First-principles data

* Bi4SnTe7 (P-3m1, trigonal): r2SCAN+rVV10 density 7.42 g/cm³, energy above competing phases 1 meV/atom, cohesive energy 2.87 eV/atom
* GdNiGa2 (010) (Cmcm, orthorhombic): r2SCAN (remark: on (010), with the saddle 0.18 eV below the gas) barrier to splitting gaseous NH3 in r2SCAN 0.00 eV
* Y4PtCu3 (Pmm2, orthorhombic), neutral vacancy on the Y sublattice: r2SCAN change of the net moment by a vacancy 0.00 μB
* LaAgSi2 (Cmcm, orthorhombic): PBEsol volume 19.8 Å³ per atom
* Ba3MgTaNbO9 (P3m1, trigonal): HSE06 computed band gap 4.52 eV
* YRu2RhB2 (Cmmm): r2SCAN shear modulus 118 GPa, Young's modulus 302 GPa
* Cu2ZnSiTe2S2 (Fmm2): r2SCAN+rVV10 shear modulus 31 GPa, Young's modulus 80 GPa
* Ga4Sb3As (I-42m, tetragonal): G0W0 with spin-orbit coupling computed band gap 0.65 eV; vs experiment: GaAs0.25Sb0.75 (alloy, F-43m): band gap 0.68 eV (polycrystal, 300 K, optical)
* K3MnV2O8 (C2/m, monoclinic): r2SCAN+U bulk modulus 51 GPa
* Ba3Nb4O13 (C2/c, monoclinic): r2SCAN density 4.20 g/cm³, energy above competing phases 150 meV/atom, cohesive energy 6.45 eV/atom
* Sc4SbS3 (P6_3/mmc, hexagonal): r2SCAN+rVV10 density 4.31 g/cm³, energy above competing phases 33 meV/atom, cohesive energy 5.49 eV/atom, states at Fermi level 0.52 per eV per atom
* Pr2HoSi2 (P4/mbm): r2SCAN (remark: 4f moments left out; the magnetic order is undecided) largest atomic moment 0.08 μB, magnetisation 0.04 T, size of the spin polarisation at Fermi level 2 %, lead of parallel spins over the best other order 1 meV per magnetic atom
* K2ZrTe3 (P2_1/c, monoclinic): r2SCAN formation energy -1.23 eV per atom
* MgTi4N5 (C2/m, monoclinic): r2SCAN+rVV10 volume 9.5 Å³ per atom
* ZnZrNb2O8 (C2/c, monoclinic): r2SCAN shear modulus 58 GPa, Young's modulus 153 GPa
* Be15TiS16 (I-43m, cubic): r2SCAN density 2.41 g/cm³, energy above competing phases 66 meV/atom, cohesive energy 4.58 eV/atom
* PtSiSb (Pbca): r2SCAN volume 19.5 Å³ per atom; vs experiment: volume 18.99 Å³/atom (diffraction)
* Li2HfZr3N6 (C2/m, monoclinic): r2SCAN formation energy -1.68 eV per atom
* Mn2CoB2 (111) (Cmmm, orthorhombic): r2SCAN work function 4.83 eV
* Te2O5 (P2_1, monoclinic): G0W0@r2SCAN computed band gap by G0W0 3.89 eV
* rhombohedral Sb2Te3 (R-3m, rhombohedral): r2SCAN+rVV10 magnetic moment 0.00 μB per atom
* Pd3Pt2 (I4/mmm, tetragonal): r2SCAN volume 15.1 Å³ per atom
* OsSbTe (P2_1/c, monoclinic): r2SCAN density 10.76 g/cm³, energy above competing phases -6 meV/atom, cohesive energy 4.45 eV/atom; vs experiment: density 10.96 g/cm³ (arsenopyrite type, 298 K, X-ray density)
* Ge3TeSe2 (P3m1), wavelength: 589: HSE06 with independent particles absorption coefficient at 589 nm on HSE06's bands 38.59 per μm, electronic permittivity by independent particles on HSE06's bands 21.56
* Ta5Sn (Cmmm, orthorhombic): r2SCAN elongation of the equilibrium shape 1.01, flatness of the equilibrium shape 1.091, mean surface energy of the equilibrium shape 2.25 J/m², formation energy of a 5 nm particle 0.283 eV per atom, sphericity of the equilibrium shape 0.94
* CrThSbO6 (P-31c, trigonal), neutral vacancy on the O sublattice, at the O-rich extreme: r2SCAN+U formation energy 4.56 eV
* Sc2(CN2)3 (R-3c, rhombohedral): HSE06 computed least direct gap 4.71 eV
* MgZr3Pd12 (P4/mmm, tetragonal): r2SCAN density 10.33 g/cm³, energy above competing phases -5 meV/atom, cohesive energy 5.03 eV/atom, states at Fermi level 0.27 per eV per atom
* CaNi5As2 (Immm, orthorhombic): r2SCAN bulk modulus 136 GPa
* Ba2ScIrO6 (Fm-3m, cubic): r2SCAN shear modulus 93 GPa, Young's modulus 234 GPa
* In3AlN4 (Cm, monoclinic), interstitial Co atom: r2SCAN (remark: may include the filling of a band, with the framework broken) binding energy of one added Co atom -3.35 eV
* ScZrSb (P4/nmm, tetragonal), spin polarisation off: r2SCAN formation energy -0.84 eV per atom